compound  space group  system  theory  remark  result  experiment
Cr₂Ba₃O₈  No. 166  at the r2SCAN+U geometry  r²SCAN+U with independent particles and HSE06's gap  -  optical permittivity ε_opt 4.04  -
Ti₂SrBaO₆  No. 225  at the r²SCAN equilibrium geometry  DD-r²SCANH with spin-orbit coupling  -  calculated energy band gap 3.61 eV  Ba0.5Sr0.5TiO3 (alloy, Pm-3m): optical gap = 3.96 eV (film)
zircon-type LuPO₄  -  -  SCAN  -  E_f -3.27 eV/atom  formation enthalpy = -1956 kJ/mol (powder, 298.15 K, oxide-melt solution calorimetry)
chalcopyrite InAgS₂  No. 122  -  r²SCAN  -  E_coh 3.36 eV/atom  -
vacancy-ordered double perovskite Cs2SnBr6  Fm-3m  -  B3LYP  -  volume 41.7 Å³ per atom  -
CaCu5-type Ni₅La  -  -  vdW-DF-cx  -  a 4.930 angstrom; c-axis lattice parameter 3.931 angstrom  a = 5.017, c = 3.982 Å
BiTeCl  P63mc  -  vdW-DF3-opt2  -  a 4.262 angstrom; c-axis lattice parameter 12.480 angstrom  a = 4.241 Å
FeGeO₆H₆  No. 1  -  revPBE+D3  D3 may have made this false  incompressibility 83 GPa  FeGeO6H6 (tetragonal stottite, P42/n): bulk modulus = 78.4 GPa (single crystal, 300 K, high-pressure single-crystal X-ray diffraction)
InNaSe₂  No. 166  -  PBE0  -  calculated energy band gap 2.55 eV  -
Pt₂Nd  No. 227  -  r²SCAN, corrected for spin-orbit coupling  -  E_f -1.11 eV/atom  formation enthalpy = -293.8 kJ/mol (powder, direct synthesis calorimetry)
ZnBaOS  No. 63  at the r²SCAN equilibrium geometry  an optimally tuned hybrid with spin-orbit coupling  -  calculated energy band gap 4.13 eV  optical gap = 3.9 eV (give or take 0.3, at an unstated temperature, by diffuse-reflectance spectroscopy)
B2 PdSc  -  -  r²SCAN  -  a 3.299 angstrom  a = 3.282 Å (CsCl type)
Sc₂ZnS₄ thiospinel  -  -  r²SCAN0  -  calculated minimum vertical gap between the valence and conduction bands 2.52 eV  band gap = 2.1 eV (powder, 300 K, optical)
V₂Ba₃O₈  No. 166  -  rVV10  -  a 5.822 angstrom; c-axis lattice parameter 21.459 angstrom  a = 5.78, c = 21.34 Å (single crystal, 298 K)
RhSi  No. 14  -  revTPSS  -  a 4.585 angstrom; b 4.594 angstrom; c-axis lattice parameter 5.491 angstrom; angle β between lattice vectors a and c 117.19 degrees  a = 4.589, b = 4.573, c = 5.524 Å (powder, on the paper's own axes)
spinel Cr₂CdSe₄  No. 227  -  PBE+U  -  elastic constant C33 82.6 GPa; elastic constant C44 31.2 GPa; elastic constant C66 31.2 GPa  -
β-AlNi  -  -  OFR2  -  a 2.859 angstrom  a = 2.88 Å (B2, kappa-iii precipitate in cast nickel-aluminium bronze)
Hg₃Tl₂Se₄  No. 15  -  HSEsol  -  E_f -0.33 eV/atom  -
CaC2-type BaO₂  -  -  revPBE  -  volume 17.6 Å³ per atom  volume = 16.33 Å³/atom (diffraction)
Cs₃Sb₂Br₉  No. 164  -  HSEsol  -  volume 37.1 Å³ per atom  volume = 37.80 Å³/atom (diffraction)
diopside (MgCaSi₂O₆)  No. 15  -  r²SCAN  -  elastic constant C33 281 GPa; elastic constant C44 82.9 GPa; elastic constant C66 76.6 GPa  -
zinc-blende CdTe  F-43m  -  PBE+D3  -  incompressibility 40 GPa  bulk modulus = 42.4 GPa (zincblende)
Heusler MnRh₂Ge  -  -  B3LYP  -  volume 14.4 Å³ per atom  -
celestine (SrSO4)  Pnma  -  r²SCAN  -  volume 12.8 Å³ per atom  volume = 12.78 Å³/atom (diffraction)